formula & symmetry & system & theory & remark & computed band-gap energy [eV] & experiment \\
\hline
tetragonal Rh$_4$Ni & #87 & - & HSE06 & - & 0.00 & - \\
Ag$_2$In & - & (001) slab, about 12 Å thick ({0001} on the underlying hexagonal axes), with Sn for the outermost In & HSE06 & - & 0.00 & - \\
ThRh2B2C & I4/mmm & (100) surface, 3.8 Å film & HSE06 & - & 0.00 & - \\
RbGeVCl6 & P312 & - & HSE06 & - & 1.82 & - \\
orthorhombic CdHg$_4$Te$_5$ & #44 & (100) surface plane, 9.2 Å film & PBEsol & doubtful: the cells may differ in a second way, such as a distortion that only some of them made, so their differences needn't come from the stated change & 0.75 & bulk CdHg4Te5 (alloy, F-43m): band gap = 0.15 eV (295 K, standard empirical value) \\
monoclinic Zn$_2$Hg$_2$SSe$_3$ & #8 & - & HISS & - & 1.10 & - \\
rhombohedral AuCoO$_2$ & #166 & (11$\bar{2}$0) surface plane, 7.2 Å film & r²SCAN+rVV10 & - & 0.00 & - \\
orthorhombic Sr$_3$SSe$_2$ & #71 & (010) surface plane, 6.1 Å film & r2SCAN & - & 2.98 & - \\
tetragonal PbSnSe$_2$ & #129 & (100) surface plane, 8.7 Å film & HSE06 & - & 1.15 & - \\
monoclinic Hf$_5$TiN$_5$ & #12 & - & SCAN+rVV10 & - & 0.00 & - \\
monoclinic MgCd$_3$SSe$_3$ & #8 & (010) surface plane, 4.2 Å film & PBEsol & - & 2.42 & - \\
NaCa3Bi2H & Immm & (100) surface, 6.9 Å film & HSE06 & - & 0.00 & - \\
orthorhombic ScAgTe$_2$O$_8$ & #65 & - & LDA & - & 0.00 & - \\
TiNbCu & P4/nmm & - & r2SCAN & - & 0.00 & - \\
tetragonal IrPd$_3$ & #139 & (100) surface plane, 7.8 Å film & r²SCAN+SOC & - & 0.00 & - \\
tetragonal Zr$_3$Au & #123 & (110) surface plane, 6.8 Å film & HISS+SOC & - & 0.00 & bulk Zr3Au (Pm-3n): band gap = 0 eV (a metal, no gap) \\
triclinic Cu$_7$GaAl$_4$ & #2 & (001) surface plane, 12.6 Å film & HISS & - & 0.00 & - \\
rhombohedral Ag$_5$Cu$_3$ & #160 & - & r²SCAN+SOC & - & 0.00 & - \\
monoclinic Nb$_2$RhS$_6$ & #12 & atomically thin sheet, 1 layer & HSE06+D3(BJ) & - & 0.00 & - \\
tetragonal Y$_4$ZnAl$_3$ & #123 & (110) surface plane, 12.4 Å film & HSEsol & - & 0.00 & - \\
Fe2Co3 & R-3m & (10-11) surface, 8.5 Å film & BEEF-vdW & not the ground state & 0.00 & - \\
monoclinic RhTeBr & #11 & atomically thin sheet, 2 layers & HSE06+D3 & - & 1.17 & - \\
tetragonal Ca$_3$Ag$_2$ & #127 & - & HSE12s & - & 0.00 & - \\
orthorhombic TaMnNiRh$_5$ & #47 & - & PBEsol & - & 0.00 & - \\
cubic LaOH & #216 & (110) surface plane, 9.9 Å film & PBEsol & - & 3.08 & - \\
orthorhombic HfNbN$_2$ & #57 & (010) surface plane, 10.5 Å film & HSE06 & - & 0.00 & - \\
TlCl & Fm-3m & - & GW (G₀W₀@PBE) & - & 3.82 & TlCl (cubic, Pm-3m): band gap = 3.2 eV \\
Pb2Sn2SeTe3 & C2/m & - & MS1 & - & 0.25 & - \\
Sc2InS & R-3m & (11-20) surface, 7.1 Å film & r²SCAN+D3(BJ) & - & 0.00 & - \\
tetragonal gadolinium niobate & #88 & (101) surface plane, 9.4 Å film & HSE06 & doubtful: the cells may differ in a second way, such as a distortion that only some of them made, so their differences needn't come from the stated change & 5.12 & bulk GdNbO4 (monoclinic fergusonite, C2/c): band gap = 4.93 eV (powder, UV-vis diffuse reflectance) \\
orthorhombic NbWB & #63 & (001) surface plane, 6.3 Å film & HSE06 & - & 0.00 & - \\
PdAl$_2$ & - & (110) slab, about 15 Å thick, with Ga for the outermost Al & HSE06 & - & 0.00 & - \\